Simulation summary

Compound, Space group, measured, Method, Static εr
B1 AgBr, -, static permittivity 12.4 (bromirite), r2SCAN+rVV10, 11.2
TaTiHoO₆, "Pna2₁, orthorhombic", "TaTiHoO6 (euxenite, Pbcn): static permittivity 23.1 (ceramic, at microwave frequency)", r2SCAN meta-GGA, 40.6
LuOCl, "R3̄m, rhombohedral", -, r2SCAN+rVV10, 7.4
Na3TeF, P63/mmc, -, r2SCAN meta-GGA, 10.6
CuNa₅O₂S, "P4/mmm, tetragonal", -, r2SCAN meta-GGA, 8.0
PdZnBi₂O₆, "P2₁/c, monoclinic", -, DFT (PBEsol), 37.9
Al₃Co₂Na₅O₁₀, "C2/m, monoclinic", -, r2SCAN+rVV10, 7.8
Bi₂Se₃, "C2/m, monoclinic", "Bi2Se3 (rhombohedral tetradymite, R-3m): static permittivity 113 (in the basal plane)", r2SCAN+rVV10, 44.8
RhAgRb₂I₆, "P3̄m1, trigonal", -, DFT (PBEsol), 10.4
ScKSe₂, "R3̄m, rhombohedral", -, r2SCAN meta-GGA, 13.5
Nb₃Ba₂NaO₁₀, "I4̄m2, tetragonal", -, r2SCAN meta-GGA, 108.7
famatinite-type In₀.₂₅Ga₀.₇₅P, -, -, r2SCAN meta-GGA, 11.9
Ca3Ti2O7, Cmc21, "static permittivity 46 (ceramic, at microwave frequency)", r2SCAN meta-GGA, 74.0
PbO, "P4/nmm, tetragonal", "static permittivity 25.9 (tetragonal, 298 K)", r2SCAN meta-GGA, 14.5
monoclinic CuF₂, "P2₁/c, monoclinic", -, PBEsol+U, 6.3
Al₃Ga₃Sr₄O₁₂Te, "P4̄3n, cubic", -, r2SCAN meta-GGA, 10.7
CdNO₃Br, "Pna2₁, orthorhombic", -, r2SCAN+rVV10, 7.1
PbBiHg2F7, P1, -, HSE06 hybrid DFT, 14.4
Na₃Ge₂Cl₇, "P1, triclinic", -, r2SCAN+rVV10, 10.3
NbNaO₂F₂, "Pc, monoclinic", -, r2SCAN+rVV10, 22.0
GaLiKCsF₆, "F4̄3m, cubic", -, DFT (PBEsol), 16.9
Ruddlesden-Popper Al₂La₂SrO₇, -, "Al2La2SrO7 (alloy, I4/mmm): static permittivity 18.8 (microwave dielectric measurement)", r2SCAN meta-GGA, 22.0
Na₂KPO₄, "I4̄2m, tetragonal", -, r2SCAN meta-GGA, 6.2
Zn₂NH₂F₃, "Cm, monoclinic", -, r2SCAN+rVV10, 6.2
Ba2LaTaO6, C2/m, "Ba(La0.5Ta0.5)O3 (alloy): static permittivity 37 (ceramic, microwave)", HSE06 hybrid DFT, 40.7
MgGa2Te4, I-4, -, r2SCAN meta-GGA, 10.2
Na₂S₄O₆·2H₂O, "C2, monoclinic", -, r2SCAN meta-GGA, 4.9
CuLuSe₂, "P3m1, trigonal", -, r2SCAN meta-GGA, 15.3
Ba₂NH, "R3̄m, rhombohedral", -, r2SCAN+rVV10, 29.9
WO₂Cl₂, "Fmm2, orthorhombic", -, r2SCAN+D4, 7.2
LiCaSb, F-43m, -, r2SCAN+rVV10, 9.9
Na₃PO₄, "Pnma, orthorhombic", -, r2SCAN meta-GGA, 8.0